With HSE06+D3(BJ), we obtain for Sn3Pt2S10 (C2/m) a computed band gap of 2.11 eV.

Calculations on Pt5In (P-62m) with r2SCAN+rVV10 yield a DOS within ~0.4 eV of E_F of 0.965 states/eV per atom.

With GGA-PBEsol, we obtain for Cu2O (Cmcm) a volume of 12.8 Å^3/atom. Experimentally, Cu2O (Pn-3m) has a volume of 12.97 Å³/atom (diffraction).

With GGA-PBEsol, we obtain for a (10-10) slab of Au7Ag2 (P-31m) (8.6 Å thick layer) (remark: doubtful) a DOS within ~0.2 eV of E_F of 0.231 states/eV per atom.

With DFT-LDA, we obtain for neutral V_Sc in Mg2ScZn (F-43m) (pure-element reservoirs, 32-atom supercell) (remark: doubtful) a defect formation enthalpy ΔH_f of -0.09 eV.

With rev-vdW-DF2, we obtain for LiYPo2 (R-3m) a CBM effective mass of 0.38 m_e.

With LDA (VWN), we obtain for Zn7Al (Fm-3m) a DOS within ~0.4 eV of E_F of 0.308 states/eV per atom.

Calculations on a (1 0 0) slab of CaNiPN (P4/nmm) (10.9 Å thick layer) with r²SCAN yield an average nearest-neighbour interatomic distance of 1.948 Å, an extent of the slab's atomic coordinates along the surface normal of 9.225 Å and a minimum nearest-neighbour distance of 1.605 Å.